Calculations on a Ru-for-In substitution (RuIn) in zinc-blende indium monophosphide (No. 216) (1 of 16 replaced) with HSE06 yield a calculated width of the largest electronic gap close to E_F of 1.099 eV and a calculated E_LUMO − E_HOMO of 0.000 eV. In the lab, undoped InP (cubic (-43m), F-43m) shows a band gap of 1.35 eV.
With DD-RSH-CAM, we obtain for silicon(IV) oxide (No. 2) a calculated width of the largest electronic gap close to E_F of 10.81 eV and a calculated E_LUMO − E_HOMO of 10.81 eV. As measured, SiO2 (phase not stated) has a band gap of 8.95 eV.
With HISS, we obtain for Se substituting for F (site 2 of 3) in BaBOF3 (P21/c) (1 in 24) (remark: doubtful: the cell isn't fully relaxed) a calculated width of the largest electronic gap close to E_F of 3.926 eV, a calculated E_LUMO − E_HOMO of 2.166 eV, a total spin moment m_s of the cell of 1 μB and a largest atomic spin magnetic moment of 0.766 μB.
Calculations on F substituting for O in BiSeO (I4/mmm) (1 in 10) with HLE16 yield a calculated width of the largest electronic gap close to E_F of 0.960 eV and a calculated E_LUMO − E_HOMO of 0.000 eV.
With revM11, we obtain for a neutral Cd vacancy (VCd) in CdNiC₂O₆ (No. 148) (40-atom host supercell) a calculated width of the largest electronic gap close to E_F of 4.658 eV, a total spin moment m_s of the cell of 6 μB and a largest atomic spin magnetic moment of 1.771 μB.
With HISS, we obtain for a Rh-for-Ta substitution (RhTa) in wolframite-type gallium orthotantalate (No. 13) (1 of 4 replaced) (remark: doubtful) a calculated width of the largest electronic gap close to E_F of 2.204 eV. Experimentally, undoped GaTaO4 (P2/c) has a band gap of 4.61 eV (powder, diffuse reflectance).
With HSE06, we obtain for Hg substituting for Ag (site 2 of 2) in PtAgO2 (P2/m) (1 in 6) a calculated width of the largest electronic gap close to E_F of 0.826 eV and a calculated E_LUMO − E_HOMO of 0.000 eV.
Calculations on an In-for-Po substitution (InPo) in Rb₂PoBr₆ (No. 225) (1 of 4 replaced) with DD-RSH-CAM yield a calculated width of the largest electronic gap close to E_F of 3.450 eV and a largest atomic spin magnetic moment of 0.108 μB.
With HSE06, we obtain for a Sb-for-Pb substitution (SbPb) in CaPb₄S₅ (No. 87) (1 of 12 replaced) a calculated width of the largest electronic gap close to E_F of 1.458 eV and a calculated E_LUMO − E_HOMO of 0.000 eV.
Calculations on a Cu-for-Mg substitution (CuMg) in Mg₆SnO₈ (No. 225) (1 of 24 replaced) with DD-RSH-CAM yield a calculated width of the largest electronic gap close to E_F of 7.431 eV, a calculated E_LUMO − E_HOMO of 7.431 eV, a total spin moment m_s of the cell of 1 μB and a largest atomic spin magnetic moment of 0.896 μB.
With r2SCAN, we obtain for a Sb-for-Se substitution (SbSe) in Ga₃AlSeTe₅ (No. 8) (1 of 5 replaced) a calculated width of the largest electronic gap close to E_F of 0.603 eV and a calculated E_LUMO − E_HOMO of 0.603 eV.
Calculations on β-mercury(II) sulfide with HISS yield a calculated width of the largest electronic gap close to E_F of 0.817 eV and a calculated E_LUMO − E_HOMO of 0.817 eV. As measured, HgS (F-43m) has an optical gap of 0.54 eV (film, absorption edge from transmission and reflection).
Calculations on Ge substituting for Al in MgAl2O4 spinel (Fd-3m) (1 in 16) with evGW0@r2SCAN yield a calculated width of the largest electronic gap close to E_F of 4.481 eV and a calculated E_LUMO − E_HOMO of 2.398 eV.
Calculations on scheelite-type hafnium germanate with HSEsol yield a calculated width of the largest electronic gap close to E_F of 6.069 eV and a calculated E_LUMO − E_HOMO of 6.069 eV.
Calculations on a Te-for-Se substitution (TeSe) (next to 1 Ge and 1 Si) in SnGe₂SiSe₈ (No. 81) (1 of 16 replaced) with r2SCAN+D3(BJ) yield a calculated width of the largest electronic gap close to E_F of 1.681 eV and a calculated E_LUMO − E_HOMO of 1.681 eV.
With HSE06, we obtain for a F-for-O substitution (FO) (next to 1 H and 1 P) in ferroelectric rubidium dihydrogen orthophosphate (No. 43) (1 of 16 replaced) a calculated width of the largest electronic gap close to E_F of 6.259 eV and a calculated E_LUMO − E_HOMO of 0.000 eV.
Calculations on a Hg-for-Al substitution (HgAl) in In₃Ga₃Al₂N₈ (No. 21) (1 of 4 replaced) with r2SCAN+D3(BJ) yield a calculated width of the largest electronic gap close to E_F of 0.980 eV and a calculated E_LUMO − E_HOMO of 0.000 eV.
Calculations on AgIn₄AlSe₈ (No. 111) with MGGAC yield a calculated width of the largest electronic gap close to E_F of 1.338 eV and a calculated E_LUMO − E_HOMO of 1.338 eV.
Calculations on a Cl-for-S substitution (ClS) in manganous sulfide (No. 36) (1 of 16 replaced) with HSE06 yield a calculated width of the largest electronic gap close to E_F of 2.972 eV, a calculated E_LUMO − E_HOMO of 0.097 eV, a total spin moment m_s of the cell of 1 μB and a largest atomic spin magnetic moment of 4.311 μB.
With HSE06, we obtain for Sc₄HfTiO₁₀ (No. 8) a calculated width of the largest electronic gap close to E_F of 4.989 eV and a calculated E_LUMO − E_HOMO of 4.989 eV.
With HSE06, we obtain for a Pb-for-Cu substitution (PbCu) in BaYCuS₃ (No. 63) (1 of 6 replaced) a calculated width of the largest electronic gap close to E_F of 1.697 eV and a calculated E_LUMO − E_HOMO of 0.000 eV.
Calculations on Bi₃InSe₆ (No. 11) with HSE06 yield a calculated width of the largest electronic gap close to E_F of 0.977 eV and a calculated E_LUMO − E_HOMO of 0.977 eV. In experiments on Bi1.5In0.5Se3 (alloy, R-3m), the band gap is 0.6 eV (film, optical).
With HSE06, we obtain for a Sn-for-Zn substitution (SnZn) (site 2 of 2) in 4H-zinc monosulfide (1 of 16 replaced) a calculated width of the largest electronic gap close to E_F of 1.548 eV and a calculated E_LUMO − E_HOMO of 1.548 eV. Measurements on undoped ZnS (4H, P63mc) find a band gap of 3.85 eV.
Calculations on Mg₃CdO₄ (No. 31) with B1WC yield a calculated width of the largest electronic gap close to E_F of 3.528 eV and a calculated E_LUMO − E_HOMO of 3.528 eV.